First-principles data

With PBEsol, we obtain for PdNi<sub>3</sub>GeSi<sub>3</sub> in R3 (+1% [11-20] uniaxial strain) a volume per atom of 12.3 A^3/atom.
Calculations on Mn<sub>2</sub>Ga<sub>2</sub>Si in P-3m1 with WC (remark: doubtful: it includes the strain energy of another functional's geometry) yield a formation energy of -0.19 eV per atom.
With PET-OMat-S (machine-learned potential), we obtain for Pd<sub>2</sub>NiSn in P4/mmm (remark: without LO-TO splitting) a highest optical phonon frequency at Γ of 208 cm-1.
Calculations on Mg<sub>4</sub>ZnCdS<sub>6</sub> in C2 with r2SCAN yield a formation energy of -1.33 eV per atom.
Calculations on C<sub>2</sub>N<sub>2</sub>S in Pbca (under biaxial strain of +1% in the (100) plane) with GW (G0W0 from PBE) yield a theoretical energy band gap of 6.79 eV.
With BEEF-vdW, we obtain for molybdenum diphosphide in Cmc2<sub>1</sub> (pressurized to 3 GPa) an electronic density of states near the Fermi level (within about 0.2 eV) of 0.172 states/eV per atom.
Calculations on 2H-tantalum disulfide in P6<sub>3</sub>/mmc with SevenNet-l3i5 (machine-learned potential) (remark: doubtful: it includes the strain energy of another functional's geometry) yield a formation energy of -1.04 eV per atom. In experiments on it, the formation enthalpy is -354 kJ/mol, or -1.223 eV/atom (powder, Kubaschewski's thermochemical tables).
Calculations on TiSnPtTe<sub>6</sub> in Cm with sX-LDA yield a theoretical energy band gap of 0.20 eV.
Calculations on ZrHf<sub>2</sub>Al<sub>4</sub> in I4/mmm with SG4 yield a reflectivity at 589 nm of 50.39 %, an optical constant n at 589 nm of 3.382, an optical extinction coefficient at a wavelength of 589 nm of 2.840, an optical constant n at 193 nm of 1.447 and an optical extinction coefficient at a wavelength of 193 nm of 2.656.
With PBEsol, we obtain for Nb<sub>5</sub>Al<sub>3</sub>C in P6<sub>3</sub>/mcm a volume per atom of 15.4 A^3/atom.
With PET-OMat-S (machine-learned potential), we obtain for ordered Ga<sub>0.5</sub>Al<sub>0.5</sub>As<sub>0.125</sub>P<sub>0.125</sub>Sb<sub>0.75</sub> in Cm (pressurized to 1.5 GPa) a volume per atom of 27.5 A^3/atom.
With rVV10, we obtain for XeC<sub>2</sub>O<sub>4</sub>F<sub>2</sub> in C2/m a CBM effective mass of 2.28 mₑ.